ordered Sn0.2Ge0.4Si0.4 (Cm), -1% (100) biaxial strain
functional: DFT-PBEsol
energy difference ΔE with respect to the unstrained lattice: 2.432 meV/atom
mean in-plane stress σ_∥ (positive = tensile): -1.584 GPa

CaAl2HfO6 (Imm2)
functional: DFT-PBEsol
volumetric mass density: 6.175 g/cm³
⟨d_NN⟩: 1.936 Å
length of lattice vector a: 5.212 Å
cell length b: 7.406 Å
c-axis lattice parameter: 5.135 Å
mean Ca-site bond distance (CN = 12): 2.634 Å

Nb2O5 (Pmm2)
functional: DFT-PBE
computed E_g^dir: 2.068 eV
measured: Nb2O5 (orthorhombic T-phase, Pbam): band gap = 3.42 eV (powder, UV-vis spectroscopy)

K2NaCl3 (I4/mmm), -3% (001) biaxial strain
functional: PBE+D3(BJ)
orientationally averaged effective hole mass (harmonic average): 1.725 m_0
energy difference ΔE with respect to the unstrained lattice: 10.37 meV/atom
mean in-plane stress σ_∥ (positive = tensile): -1.992 GPa